First-principles data

Q: What does PBEsol give for MnFeNi (space group Imm2) (+2.4% biaxial strain in the (001) plane, other dimensions held) (remark: doubtful)?
A: The mean Fermi velocity is 2.108 10⁵ m/s, the energy relative to the unstrained cell is 24.00 meV/atom and the mean in-plane stress, positive in tension is 14.92 GPa.

Task: estimate the PBEsol result for AuCuSnBi (space group P3m1, No. 156) (remark: doubtful).
Answer: mean Fermi velocity 7.897 10⁵ m/s

Task: estimate the revPBE result for fcc copper (biaxially strained by -1% in the (001) plane).
Answer: mean Fermi velocity 11.02 10⁵ m/s

Task: estimate the PBEsol result for hcp Co (space group P63/mmc) (+1.2% biaxial strain in the (0001) plane) (remark: doubtful).
Answer: mean Fermi velocity 3.442 10⁵ m/s

Q: What does PBEsol give for bismuth (space group P4/nmm, No. 129) (1 GPa) (remark: doubtful)?
A: The mean Fermi velocity is 13.55 10⁵ m/s.

Q: What does PBE give for AgCu<sub>2</sub>In (space group P4/mmm, No. 123) (remark: doubtful)?
A: The mean Fermi velocity is 11.48 10⁵ m/s.

Q: What does r2SCAN give for AgSn (space group R-3m, No. 166) (remark: doubtful)?
A: The mean Fermi velocity is 12.85 10⁵ m/s.

Task: estimate the vdW-DF-C09 result for Ag<sub>2</sub>CuSn (space group P3m1, No. 156) (2.5 GPa) (remark: doubtful).
Answer: mean Fermi velocity 10.42 10⁵ m/s

Task: estimate the PBE result for CaCuOS (space group Pmmm, No. 47) (1.5 GPa).
Answer: mean Fermi velocity 5.957 10⁵ m/s

Task: estimate the r²SCAN+rVV10 result for antimony (space group Pm-3m, No. 221).
Answer: mean Fermi velocity 16.23 10⁵ m/s

Task: estimate the r2SCAN result for titanium monosulfide (space group P-6m2, No. 187).
Answer: mean Fermi velocity 2.407 10⁵ m/s

Q: What does PBE+SOC give for Cd<sub>3</sub>Al (space group P4/mmm, No. 123) (remark: doubtful)?
A: The mean Fermi velocity is 12.40 10⁵ m/s.

As measured, Pd3Fe (Pm-3m) has an ordered moment of 2.73 μB (ordered AuCu3 type, for Fe).
Q: What does PBEsol give for L12 Pd<sub>3</sub>Fe?
A: The mean Fermi velocity is 2.936 10⁵ m/s, the spin polarisation near the Fermi level is -47.71 % and the largest spin moment on one atom is 3.248 μB.

Q: What does PBEsol give for YbSi (space group Cmcm) (remark: doubtful)?
A: The mean Fermi velocity is 1.082 10⁵ m/s.

Task: estimate the PBEsol+SOC result for B2 RhMg.
Answer: mean Fermi velocity 5.218 10⁵ m/s

Task: estimate the optB88-vdW result for L12 FeNi3 (space group Pm-3m) (remark: doubtful).
Answer: mean Fermi velocity 2.951 10⁵ m/s

Q: What does PW91 give for CuPdNiZn (space group F-43m, No. 216)?
A: The mean Fermi velocity is 7.092 10⁵ m/s.

Q: What does PBEsol give for ZrSe2 (space group Fm-3m)?
A: The mean Fermi velocity is 3.412 10⁵ m/s and the energy relative to the P42/nmc structure is 55.57 meV/atom.

Task: estimate the PBE+D3 result for CdIn (space group Pmmn, No. 59) (biaxially strained by -4.5% in the (001) plane) (remark: doubtful).
Answer: mean Fermi velocity 11.65 10⁵ m/s

Q: What does PBE give for tungsten disilicide (space group Fm-3m, No. 225) (remark: doubtful)?
A: The mean Fermi velocity is 4.650 10⁵ m/s.

Task: estimate the LAK result for NiAg<sub>3</sub> (space group P4/mmm, No. 123) ([110] axis strained uniaxially by -1%).
Answer: mean Fermi velocity 6.083 10⁵ m/s

Q: What does PBE give for TiTaRu<sub>2</sub> (space group Fm-3m, No. 225)?
A: The mean Fermi velocity is 3.420 10⁵ m/s, the shear modulus (Hill average) is 73.18 GPa, the Young's modulus (Hill average) is 198.8 GPa, the elastic constant C11 is 308.8 GPa, the elastic constant C12 is 196.4 GPa and the elastic constant C44 is 87.29 GPa.

Task: estimate the PBEsol result for AuNiPdGe (space group P3m1, No. 156) (remark: doubtful).
Answer: mean Fermi velocity 3.627 10⁵ m/s

Q: What does rSCAN give for Al2CoNi (space group P4/mmm) (remark: doubtful)?
A: The mean Fermi velocity is 6.430 10⁵ m/s.